Computed values

Crystal, Symmetry, Case, Functional, Mean atomic volume [Å³/atom], measured
TiMo3, Fm-3m, +2% (111) biaxial strain, BEEF-vdW, 16, -
L12 lanthanum tristannide, -, -, MACE-MPA-0 (machine-learned potential), 28, volume 27.17 Å³/atom (diffraction)
Mg6Te5Se, C2/m, -2.4% uniaxial strain parallel to [010], SevenNet-l3i5 (machine-learned potential), 25, -
Ba3SrNb2O9, P-3m1, -1.2% uniaxial strain parallel to [11-20], MACE-MPA-0 (machine-learned potential), 16, unstrained Ba3SrNb2O9 (P63/mmc): volume 16.33 Å³/atom (diffraction)
BaZnAlGa2, Imm2, -, HSE12s, 23, -
Ga2TeS, P3m1, "P3m1 ordering, 33% unlike pairs", HSE06+D3, 26, -
YPd4Cu2Al, R-3m, -, PET-OMAD-S (machine-learned potential), 15, -
Nb2V3Mo, R-3m, -, DFT (PBEsol), 15, -
CsCuSe, Cmcm, -, PET-MAD-S 1.6+D3(BJ) (machine-learned potential), 36, -
Ba3Sr3Ir3Al2Ga, Cm, +0.8% uniaxial strain parallel to [010], DFT (PBEsol), 34, -
WNi8, I4/mmm, -1.2% uniaxial strain parallel to [100], HSE06 hybrid DFT, 11, -
NaLi2CrO4, I-42m, 10 GPa, r2SCAN meta-GGA, 10, -
scandium orthotantalate (ScTaO4), P1, -, MACE-MPA-0+D3(BJ) (machine-learned potential), 12, -
Cd4ZnO5, R3m, -, DFT (PBEsol), 15, -
PbSn4O9, C2, -, MACE-MPA-0 (machine-learned potential), 16, -
Ag2CuNTe4, I-4, -, r2SCAN meta-GGA, 25, -